{"formula": "monoclinic Hf2Zr4C3N3", "sg": "C2/m", "xc": "MACE-MPA-0 (machine-learned potential)", "bulk modulus B0 [GPa]": 240}
{"formula": "3R-MoS2", "case": "two-dimensional structure, 2-layer", "xc": "PBE+D3(BJ)", "remark": "doubtful", "electron affinity (EA) [eV]": 4.19, "measured": "MoS2 (P63/mmc): electron affinity = 4 eV"}
{"formula": "hexagonal close-packed Zn", "case": "(0001) slab, thickness t = 12.3 Å", "xc": "PET-OMat-S (machine-learned potential)", "E_surf [J m-2]": 0.40, "measured": "surface energy = 0.575 J/m² (hcp, single crystal, (0001) face, cleavage)"}
{"formula": "InGaNAs", "sg": "P3m1", "case": "neutral Cu interstitial, 36-atom cell", "xc": "DFT (r2SCAN)", "largest displacement of a host atom [angstrom]": 0.142}
{"formula": "rhombohedral MgZnSi2O6", "sg": "R3", "case": "point defect Va(Mg)[0], simulation box of 40 atoms", "xc": "DFT (PBEsol)", "total spin moment ms of the cell [μB]": 2, "largest single-site spin moment (m_max) [μB]": 0.146}
{"formula": "cubic LiAg2Ge", "sg": "Fm-3m", "case": "(110) slab, thickness t = 9.1 Å", "xc": "DFT (PBE)", "density of states within about 0.2 eV of the Fermi energy [states/eV per atom]": 0.332}
{"formula": "monoclinic Sn4Si4C5Ge3", "sg": "Pm", "xc": "DFT (r2SCAN)", "density of states within about 0.4 eV of the Fermi energy [states/eV per atom]": 0.118}
{"formula": "rhombohedral AgInAsI", "sg": "R3m", "xc": "hybrid DFT (HSE06)", "theoretical E_gap [eV]": 1.06}
{"formula": "monoclinic InGa2AsP2", "sg": "Cc", "xc": "GFN1-xTB (tight binding)", "bulk modulus B0 [GPa]": 68}
{"formula": "HfTiGe2Si2", "sg": "C2", "case": "(100) surface, 8.8 Å film", "xc": "PW91", "density of states within about 0.2 eV of the Fermi energy [states/eV per atom]": 0.504}
{"formula": "hexagonal ThAg2", "sg": "P6/mmm", "xc": "DFT (r2SCAN)", "theoretical E_gap [eV]": 0.00}
{"formula": "orthorhombic HfTiO4", "sg": "P21212", "xc": "DFT (PBEsol)", "a [angstrom]": 4.705, "b [angstrom]": 5.080, "c lattice constant [angstrom]": 5.627, "density [g/cm³]": 7.168, "average distance from each atom to its closest neighbor [angstrom]": 1.960, "shortest interatomic distance [angstrom]": 1.898, "measured": "HfTiO4 (Pbcn): density = 7.21 g/cm³"}
{"formula": "orthorhombic WSi2", "sg": "Immm", "case": "point defect Al(Si), -0.5% biaxial strain in the (100) plane, 1/18 doping", "xc": "PET-OMAD-S (machine-learned potential)", "energy of substitution [eV]": 0.25}
{"formula": "orthorhombic K2Se3", "sg": "Cmc21", "xc": "DFT (PBEsol)", "density [g/cm³]": 3.588, "average distance from each atom to its closest neighbor [angstrom]": 2.760, "a [angstrom]": 7.472, "b [angstrom]": 10.47, "c lattice constant [angstrom]": 7.454, "mean nearest-neighbour (NN) separation for selenium [angstrom]": 2.419, "measured": "density = 3.31 g/cm³ (directly measured, not X-ray density), a = 7.692, b = 10.408, c = 7.717 Å (diffraction, on the paper's own axes)"}
{"formula": "Ga2TeSe", "sg": "P63mc", "case": "sheet, 4 layers", "xc": "HSE06@PBE", "remark": "doubtful", "electron affinity (EA) [eV]": 4.75}
{"formula": "rhombohedral Li4MgHg2Ge", "sg": "R3m", "case": "(11-20) slab, thickness t = 11.4 Å", "xc": "r²SCAN+SOC", "work function Φ [eV]": 3.64}
{"formula": "trigonal HgZnS2", "sg": "P3m1", "case": "(11-20) slab, thickness t = 7.9 Å", "xc": "DFT (PBEsol)", "theoretical E_gap [eV]": 1.55}
{"formula": "orthorhombic SrPtIn2", "sg": "Cmcm", "case": "(001) slab, thickness t = 16.0 Å", "xc": "DFT (PBEsol)", "work function Φ [eV]": 3.68}
{"formula": "HfZrTi2Ge4Si4", "sg": "C2", "xc": "RPBE", "density of states within about 0.4 eV of the Fermi energy [states/eV per atom]": 0.342}
{"formula": "trigonal TiMoN2", "sg": "P-3m1", "case": "(10-10) slab, thickness t = 4.9 Å", "xc": "DFT (LDA)", "work function Φ [eV]": 4.76}
{"formula": "orthorhombic SiGe", "sg": "Pmma", "xc": "PW91", "theoretical largest gap near EF [eV]": 0.374, "theoretical energy gap between occupied and unoccupied states [eV]": 0.374, "measured": "Si0.5Ge0.5 (alloy, amorphous): optical gap = 1.45 eV (film, hydrogenated a-Si,Ge:H, about 50 at.% Ge, glow discharge, Tauc plot)"}
{"formula": "D024 HfPd3", "sg": "P63/mmc", "case": "point defect Va(Hf)[0] (site 2 of 2), Hf-rich case, periodic cell with 32 atoms", "xc": "MACE-MPA-0 (machine-learned potential)", "E_f [eV]": 4.58}
{"formula": "monoclinic SrCu2N2", "sg": "P2/m", "xc": "MACE-MPA-0 (machine-learned potential)", "lowest optical phonon frequency at Γ (imaginary shown as negative) [1/cm]": 72.21}
{"formula": "hexagonal close-packed Y", "case": "(10-11) slab, thickness t = 5.4 Å", "xc": "DFT (PBEsol)", "density of states within about 0.2 eV of the Fermi energy [states/eV per atom]": 2.340}
{"formula": "monoclinic InGa4P5", "sg": "Cm", "case": "(010) slab, thickness t = 7.8 Å", "xc": "DFT (r2SCAN)", "E_surf [J m-2]": 0.83}
{"formula": "TiMo3C4", "sg": "P-6m2", "xc": "HSEsol", "magnetic moment [μB per atom]": 0.13}
{"formula": "monoclinic PtAs2", "sg": "C2/m", "case": "(001) slab, thickness t = 11.0 Å", "xc": "optB88-vdW", "work function Φ [eV]": 4.63}
{"formula": "B2 FeRh", "sg": "Pm-3m", "case": "(110) surface, 8.5 Å film", "xc": "DFT (PBE)", "average distance from each atom to its closest neighbor [angstrom]": 2.560, "film thickness t from the outermost nuclear positions [angstrom]": 6.466, "shortest interatomic distance [angstrom]": 2.512}
{"formula": "tetragonal Cd5Se4Te", "sg": "I-4m2", "case": "(100) slab, thickness t = 8.9 Å", "xc": "MACE-MPA-0 (machine-learned potential)", "E_surf [J m-2]": 0.23}
{"formula": "tetragonal HfO2", "case": "(100) slab, thickness t = 10.7 Å", "xc": "SevenNet-l3i5 (machine-learned potential)", "E_surf [J m-2]": 0.95}
{"formula": "ZrO2", "case": "(010) film, about 10 Å thick", "xc": "DFT (LDA)", "IP [eV]": 7.44}
{"formula": "tetragonal Pb2TiNbO6", "sg": "P4/mmm", "case": "point defect N(O) (next to 1 Nb and 1 Ti), 1/18 substitution", "xc": "DFT (PBEsol)", "remark": "doubtful: the average over energy may be far from the value at the Fermi level itself, and can even change the other way", "density of states within about 0.4 eV of the Fermi energy [states/eV per atom]": 0.194}